First-principles data

Compound & Space group & System & expt. & Functional & Remark & Result \\
\hline
PbAs & C2/m & uniaxial strain ε = -1.5% along [001] & - & r2SCAN+rVV10 & - & lattice constant a 16.60 Å; lattice constant b 4.318 Å; lattice constant c 10.07 Å; density 7.869 g/cm³; mean distance to the nearest neighbour 2.617 Å; shortest distance from As to its first shell of neighbours 2.427 Å \\
Sn2GeSeTe2 & P3m1 & biaxial ε∥ = -2%, (0001) plane & - & r2SCAN & - & lattice constant a 4.212 Å; lattice constant c 22.89 Å; density 6.083 g/cm³; mean distance to the nearest neighbour 2.877 Å; shortest distance from Ge to its first shell of neighbours 2.830 Å; longest distance from Ge to its first shell of neighbours 3.240 Å \\
TiSn2Pt2Se10 & C2/m & pressure: 3 GPa & - & r2SCAN+D3(BJ) & - & lattice constant a 32.18 Å; lattice constant b 3.707 Å; lattice constant c 5.530 Å; density 7.375 g/cm³; mean distance to the nearest neighbour 2.543 Å; shortest distance from Ti to its first shell of neighbours 2.569 Å \\
CO2 & Pbcn & pressure: 2 GPa & CO2 (solid, Pa-3) at ambient pressure: density = 1.53 g/cm³ & HSE06+D3 & - & lattice constant a 4.590 Å; lattice constant b 6.062 Å; lattice constant c 5.634 Å; density 1.865 g/cm³; mean distance to the nearest neighbour 1.161 Å; shortest distance from C to its first shell of neighbours 1.161 Å \\
pyrite PdSe2 & - & - & PdSe2 (distorted pyrite-type orthorhombic, Pbca): density = 6.77 g/cm³ & PBEsol & - & lattice constant a 6.151 Å; density 7.545 g/cm³; mean distance to the nearest neighbour 2.489 Å \\
Sc6S2OSe6 & Imm2 & - & - & HSE06 & - & lattice constant a 12.12 Å; lattice constant b 12.67 Å; lattice constant c 6.269 Å; density 2.841 g/cm³; mean distance to the nearest neighbour 2.352 Å; shortest distance from Sc to its first shell of neighbours 1.860 Å \\
YScO4 & Cm & biaxial ε∥ = -1%, (001) plane & - & HSE06 & - & lattice constant a 6.625 Å; lattice constant b 3.508 Å; lattice constant c 6.009 Å; density 4.732 g/cm³; mean distance to the nearest neighbour 1.914 Å; shortest distance from O to its first shell of neighbours 1.443 Å \\
Fe6GaAl5 & Cmmm & spins alternating (001) planes & - & PBEsol & - & lattice constant a 4.013 Å; lattice constant b 12.04 Å; lattice constant c 5.724 Å; density 6.481 g/cm³; mean distance to the nearest neighbour 2.455 Å \\
VMo3SSe7 & Pm & - & - & r2SCAN+D3(BJ) & - & lattice constant a 5.698 Å; lattice constant b 3.287 Å; lattice constant c 12.79 Å; density 6.405 g/cm³; mean distance to the nearest neighbour 2.472 Å; β of the conventional cell 90.28 ° \\
Mn2B & I4/mcm & pressure: 6 GPa & Mn2B (CuAl2 type, I4/mcm) at ambient pressure: a = 5.148, c = 4.208 Å (X-ray diffraction), density = 7.2 g/cm³ (directly measured, not X-ray, direct density measurement) & r2SCAN & - & lattice constant a 4.995 Å; lattice constant c 4.047 Å; density 7.939 g/cm³; mean distance to the nearest neighbour 2.098 Å; shortest distance from B to its first shell of neighbours 2.023 Å; longest distance from B to its first shell of neighbours 2.135 Å \\
K2TaNbO6 & Cm & - & - & r2SCAN & - & lattice constant a 5.674 Å; lattice constant b 5.664 Å; lattice constant c 7.995 Å; density 5.792 g/cm³; mean distance to the nearest neighbour 2.089 Å; β of the conventional cell 90.08 ° \\
MnRe2O8 & P-3m1 & biaxial ε∥ = +1%, (0001) plane & unstrained MnRe2O8 (phase not stated): density = 5.12 g/cm³; unstrained MnRe2O8 (trigonal, P-3m1): a = 5.869, c = 6.076 Å & r2SCAN+rVV10 & not the ground state & lattice constant a 5.882 Å; lattice constant c 5.726 Å; density 5.375 g/cm³; mean distance to the nearest neighbour 1.760 Å; shortest distance from Mn to its first shell of neighbours 2.105 Å; longest distance from Mn to its first shell of neighbours 2.105 Å \\
Fe4PtNi & P6/mmm & biaxial ε∥ = +1%, (0001) plane & - & PBEsol & - & lattice constant a 4.050 Å; lattice constant c 4.907 Å; density 11.37 g/cm³; mean distance to the nearest neighbour 2.377 Å; shortest distance from Pt to its first shell of neighbours 2.454 Å; longest distance from Pt to its first shell of neighbours 2.656 Å \\
CaLaIrNi & Amm2 & - & - & PBEsol & - & lattice constant a 4.090 Å; lattice constant b 4.063 Å; lattice constant c 10.62 Å; density 8.089 g/cm³; mean distance to the nearest neighbour 2.720 Å \\
C29H23OP & Cc & - & a = 15.88, b = 9.954, c = 15.133 Å (single crystal, 273 K, single-crystal X-ray diffraction, on the paper's own axes) & rVV10 & - & lattice constant a 15.61 Å; lattice constant b 9.664 Å; lattice constant c 15.04 Å; density 1.285 g/cm³; mean distance to the nearest neighbour 1.150 Å; β of the conventional cell 107.6 ° \\
Sb4SSe3Te2 & R3m & biaxial ε∥ = -1%, (0001) plane & - & HSE06+D3 & - & lattice constant a 4.026 Å; lattice constant c 59.72 Å; density 6.009 g/cm³; mean distance to the nearest neighbour 2.837 Å; shortest distance from Se to its first shell of neighbours 2.775 Å; longest distance from Se to its first shell of neighbours 2.982 Å \\
Pt3SeS3Te2 & P3m1 & - & - & r2SCAN+D3(BJ) & - & lattice constant a 3.750 Å; lattice constant c 15.33 Å; density 9.033 g/cm³; mean distance to the nearest neighbour 2.508 Å \\
Hf2Zr2NbS10 & P3m1 & +1% biaxial strain in the (0001) plane & - & r2SCAN+D3(BJ) & - & lattice constant a 3.629 Å; lattice constant c 29.11 Å; density 4.767 g/cm³; mean distance to the nearest neighbour 2.541 Å; shortest distance from Zr to its first shell of neighbours 2.554 Å; longest distance from Zr to its first shell of neighbours 2.554 Å \\
C9H4BrN3S2 & P2_1/c & - & a = 4.647, b = 20.92, c = 10.636 Å (single crystal, 293 K, single-crystal X-ray diffraction, on the paper's own axes) & HSE06+D3 & - & lattice constant a 4.626 Å; lattice constant b 20.86 Å; lattice constant c 10.73 Å; density 1.916 g/cm³; mean distance to the nearest neighbour 1.291 Å; β of the conventional cell 93.23 ° \\
C12H7NO3 & P-1 & pressure: 2 GPa & - & HSE06+D3 & - & lattice constant a 6.616 Å; lattice constant b 6.642 Å; lattice constant c 10.22 Å; density 1.730 g/cm³; mean distance to the nearest neighbour 1.176 Å; shortest distance from C to its first shell of neighbours 1.077 Å \\
C2GeSi & R3m & biaxial ε∥ = -3%, (0001) plane & - & r2SCAN+rVV10 & - & lattice constant a 2.808 Å; lattice constant c 39.78 Å; density 4.574 g/cm³; mean distance to the nearest neighbour 1.830 Å; shortest distance from Si to its first shell of neighbours 1.782 Å; longest distance from Si to its first shell of neighbours 1.833 Å \\
Ta3B2 & P4/mbm & - & a = 6.184, c = 3.286 Å (tetragonal, U3Si2 type), density = 15 g/cm³ (X-ray) & r2SCAN & - & lattice constant a 6.188 Å; lattice constant c 3.293 Å; density 14.87 g/cm³; mean distance to the nearest neighbour 2.241 Å; shortest distance from B to its first shell of neighbours 1.896 Å; longest distance from B to its first shell of neighbours 1.896 Å \\
Sc4IrAg2Zn & R-3m & at 8 GPa & - & r2SCAN & - & lattice constant a 4.621 Å; lattice constant c 22.65 Å; density 7.770 g/cm³; mean distance to the nearest neighbour 2.779 Å; shortest distance from Sc to its first shell of neighbours 2.736 Å; longest distance from Sc to its first shell of neighbours 3.258 Å \\
In3Ga3N3PAs2 & P1 & pressure: 4.5 GPa & - & r2SCAN & - & lattice constant a 6.181 Å; lattice constant b 6.312 Å; lattice constant c 6.316 Å; density 6.038 g/cm³; mean distance to the nearest neighbour 2.142 Å; shortest distance from N to its first shell of neighbours 1.933 Å \\